Simulation summary

When BaSnPCl [R3m] is calculated with PET-OMat-S (machine-learned potential), the lowest ω<sub>opt</sub>(Γ) (< 0 if imaginary) is 66.66 cm^-1.

We ran PBE+D3(BJ) on ZrMoS<sub>4</sub> [P-6m2] and found that its lowest ω<sub>opt</sub>(Γ) (< 0 if imaginary) is 26.19 cm^-1.

When NiAs-type SnCu ([0001] axis strained uniaxially by +1%) is calculated with DFT-PBEsol, the lowest ω<sub>opt</sub>(Γ) (< 0 if imaginary) is 114.7 cm^-1.

When ZrTiO<sub>2</sub>S<sub>2</sub> [Cmmm] is calculated with MACE-MPA-0 (machine-learned potential), the lowest ω<sub>opt</sub>(Γ) (< 0 if imaginary) is -265.5 cm^-1.

We ran DFT-PBE on K<sub>3</sub>LiCr<sub>2</sub>O<sub>8</sub> [P-3m1] and found that its lowest ω<sub>opt</sub>(Γ) (< 0 if imaginary) is 26.24 cm^-1, its ε<sub>∞</sub> (isotropic average) is 2.897, its directionally averaged long-wavelength refractive index is 1.702 and its double refraction (n<sub>e</sub> − n<sub>o</sub>) is 0.009.

We ran GFN1-xTB (tight binding) on SnSiGe2 [P3m1] (+2.4% uniaxial strain along [11-20]) and found that its lowest ω<sub>opt</sub>(Γ) (< 0 if imaginary) is 29.66 cm^-1.

We ran PET-OMat-S (machine-learned potential) on MnFePt<sub>2</sub>Ni<sub>4</sub> [Pmm2] and found that its lowest ω<sub>opt</sub>(Γ) (< 0 if imaginary) is 97.98 cm^-1.

We ran PET-OMAD-S (machine-learned potential) on wurtzite Si<sub>0.5</sub>Ge<sub>0.5</sub> [P6<sub>3</sub>mc] ([11-20] axis strained uniaxially by -1.2%) and found that its lowest ω<sub>opt</sub>(Γ) (< 0 if imaginary) is 67.57 cm^-1.

When InBAs2 [P-4m2] (+3% biaxial strain in the (001) plane) is calculated with DFT-r2SCAN, the lowest ω<sub>opt</sub>(Γ) (< 0 if imaginary) is 87.16 cm^-1.

When AlCu [P4/mmm] (+2.25% biaxial strain in the (001) plane, other dimensions held) is calculated with MACE-MPA-0 (machine-learned potential), the lowest ω<sub>opt</sub>(Γ) (< 0 if imaginary) is 164.6 cm^-1.

We ran DFT-PBEsol on YLi3 [Fm-3m] and found that its lowest ω<sub>opt</sub>(Γ) (< 0 if imaginary) is 222.3 cm^-1.

When CoNi2B3 [Cmcm] is calculated with MACE-MPA-0 (machine-learned potential), the lowest ω<sub>opt</sub>(Γ) (< 0 if imaginary) is 129.6 cm^-1.

We ran DFT-PBEsol on cubic CsCdCl3 [Pm-3m] and found that its lowest ω<sub>opt</sub>(Γ) (< 0 if imaginary) is 47.84 cm^-1, its ε<sub>∞</sub> (isotropic average) is 3.572, its directionally averaged long-wavelength refractive index is 1.890 and its double refraction (n<sub>e</sub> − n<sub>o</sub>) is 0.000. Experimentally, CsCdCl3 (P63/mmc) has a refractive index of 1.737 (at 589 nm, in the basal plane, grain immersion in white light).

When ordered Ga<sub>0.5</sub>Al<sub>0.5</sub>N [R-3m] (+1% (0001) biaxial strain) is calculated with DFT-PBEsol, the lowest ω<sub>opt</sub>(Γ) (< 0 if imaginary) is 186.7 cm^-1, the ε<sub>∞</sub> (isotropic average) is 6.439, the directionally averaged long-wavelength refractive index is 2.538 and the double refraction (n<sub>e</sub> − n<sub>o</sub>) is -0.008. When Ga0.5Al0.5N (alloy, P63mc) is measured, the electronic permittivity is 4.4 (film, in the basal plane, infrared ellipsometry).

We ran DFT-PBEsol on HfTeF<sub>2</sub> [P4/mmm] (-1% (001) biaxial strain) and found that its lowest ω<sub>opt</sub>(Γ) (< 0 if imaginary) is -127.7 cm^-1.

When ordered Mg<sub>0.5</sub>Zn<sub>0.5</sub>Se [R3m] (-0.75% (0001) biaxial strain) is calculated with PET-MAD-S 1.6 (machine-learned potential), the lowest ω<sub>opt</sub>(Γ) (< 0 if imaginary) is 54.92 cm^-1.

We ran DFT-r2SCAN on 15R-SiC [R3m] (+1% biaxial strain in the (0001) plane, other dimensions held) and found that its lowest ω<sub>opt</sub>(Γ) (< 0 if imaginary) is 170.3 cm^-1, its ε<sub>∞</sub> (isotropic average) is 6.662, its directionally averaged long-wavelength refractive index is 2.581 and its double refraction (n<sub>e</sub> − n<sub>o</sub>) is 0.028. When SiC (15-layer polytype, R3m) is measured, the size of the birefringence is 0.0474 (doped, at 584 nm, interference fringes in a prism). When unstrained SiC (15R, R3m) is measured, the electronic permittivity is 6.52 (in the basal plane, 300 K) and the refractive index is 2.7609 (at 467 nm, along c, prism minimum deflection).

We ran PBE+D3(BJ) on Sc<sub>2</sub>Se<sub>2</sub>Te [R3m] (-1.5% (0001) biaxial strain) and found that its lowest ω<sub>opt</sub>(Γ) (< 0 if imaginary) is 63.72 cm^-1.

When RuSi<sub>2</sub> [Fm-3m] is calculated with AM05, the lowest ω<sub>opt</sub>(Γ) (< 0 if imaginary) is 272.0 cm^-1.

We ran DFT-r2SCAN on dibarium silicide [Fm-3m] and found that its lowest ω<sub>opt</sub>(Γ) (< 0 if imaginary) is 77.18 cm^-1.

When NaCdP [P6<sub>3</sub>mc] is calculated with PET-OMAD-S+D3(BJ) (machine-learned potential), the lowest ω<sub>opt</sub>(Γ) (< 0 if imaginary) is 27.87 cm^-1.

When AuTlTe<sub>2</sub> [I-4m2] is calculated with DFT-r2SCAN, the lowest ω<sub>opt</sub>(Γ) (< 0 if imaginary) is 32.53 cm^-1.

When ordered In<sub>0.8</sub>Al<sub>0.2</sub>P [R3m] is calculated with GFN1-xTB (tight binding), the lowest ω<sub>opt</sub>(Γ) (< 0 if imaginary) is 34.74 cm^-1.

We ran DFT-PBEsol on niobium phosphide [I4<sub>1</sub>md] and found that its lowest ω<sub>opt</sub>(Γ) (< 0 if imaginary) is 185.5 cm^-1.

When TaCrAlC [P6<sub>3</sub>mc] is calculated with PET-OMat-S (machine-learned potential), the lowest ω<sub>opt</sub>(Γ) (< 0 if imaginary) is 67.12 cm^-1.

When GaY<sub>3</sub>N<sub>4</sub> [P-43m] is calculated with DFT-PBE, the lowest ω<sub>opt</sub>(Γ) (< 0 if imaginary) is 145.2 cm^-1.

We ran MACE-MPA-0 (machine-learned potential) on HfSi4C5 [I-4] and found that its lowest ω<sub>opt</sub>(Γ) (< 0 if imaginary) is 138.7 cm^-1.

When WC-type tungsten mononitride (-0.75% (0001) biaxial strain) is calculated with PET-OMAD-S (machine-learned potential), the lowest ω<sub>opt</sub>(Γ) (< 0 if imaginary) is 465.2 cm^-1.

When WMo3Se8 [P-6m2] (+1% uniaxial strain along [1-100], other dimensions held) is calculated with PBE+D3(BJ), the lowest ω<sub>opt</sub>(Γ) (< 0 if imaginary) is 18.94 cm^-1 and the ε<sub>∞</sub> (isotropic average) is 14.00.

When ordered Cd<sub>0.5</sub>Zn<sub>0.5</sub>O [P3m1] (+1.5% (0001) biaxial strain) is calculated with PET-OMat-S (machine-learned potential), the lowest ω<sub>opt</sub>(Γ) (< 0 if imaginary) is 75.45 cm^-1.

When In<sub>2</sub>GaAs<sub>3</sub> [Imm2] (in the unit cell of In<sub>2</sub>GaP<sub>3</sub>) is calculated with DFT-PBE, the lowest ω<sub>opt</sub>(Γ) (< 0 if imaginary) is 42.26 cm^-1.

We ran MACE-MPA-0 (machine-learned potential) on ordered Sc<sub>0.5</sub>In<sub>0.5</sub>N [R-3m] (-2% (10-10) biaxial strain) and found that its lowest ω<sub>opt</sub>(Γ) (< 0 if imaginary) is 103.1 cm^-1.